HgF (I4/mmm): theory against experiment

Volume
- measured: 18.25 Å³/atom (diffraction)
- calculated, SevenNet-0+D3(BJ) (machine-learned potential): 19.08 Å³/atom
- calculated, r2SCANh: 18.42 Å³/atom
- calculated, DFT-PBE: 20.66 Å³/atom
- calculated, BLYP: 22.21 Å³/atom
- calculated, vdW-DF3-opt2: 18.76 Å³/atom
- calculated, OFR2: 18.23 Å³/atom
- calculated, SCAN: 18.4 Å³/atom
- calculated, DFT-HSE06: 19.97 Å³/atom
- calculated, DFT (LDA): 17.01 Å³/atom
- calculated, DFT-r2SCAN: 18.48 Å³/atom
- calculated, LDA+SOC: 16.98 Å³/atom
- calculated, PBE0: 19.78 Å³/atom
- calculated, PET-OMat (a learned potential that was trained on PBE), at its own relaxed structure and not DFT's: 20.31 Å³/atom
- calculated, AM05: 19.52 Å³/atom

Formation energy
- measured: -246.2 kJ/mol, or -1.276 eV/atom (formation enthalpy, 298 K)
- calculated, PBE0: -1.284 eV/atom
- calculated, DFT-HSE06: -1.276 eV/atom
- calculated, revPBE+D3: -1.138 eV/atom
- calculated, DFT-r2SCAN: -1.358 eV/atom
- calculated, SevenNet-0+D3(BJ) (machine-learned potential): -1.198 eV/atom
- calculated, optB86b-vdW: -1.246 eV/atom
- calculated, DFT-PBE: -1.202 eV/atom
- calculated, HSE06+D3: -1.238 eV/atom
- calculated, rev-vdW-DF2: -1.237 eV/atom
- calculated, r2SCAN, corrected for spin-orbit coupling: -1.345 eV/atom
- calculated, r2SCAN+D3: -1.362 eV/atom
- calculated, r2SCAN0: -1.406 eV/atom
- calculated, DFT-PBEsol: -1.182 eV/atom
- calculated, BLYP: -1.107 eV/atom

Density
- measured: 8.73 g/cm³ (given as specific gravity)
- measured: 8.7 g/cm³
- calculated, r2SCAN+D3(BJ): 10.11 g/cm³
- calculated, r2SCAN+D4: 10.04 g/cm³
- calculated, optB86b-vdW: 9.69 g/cm³
- calculated, r2SCAN+rVV10: 10.26 g/cm³
- calculated, DFT-r2SCAN: 9.87 g/cm³
- calculated, HSE06+D3: 9.496 g/cm³
- calculated, rev-vdW-DF2: 9.58 g/cm³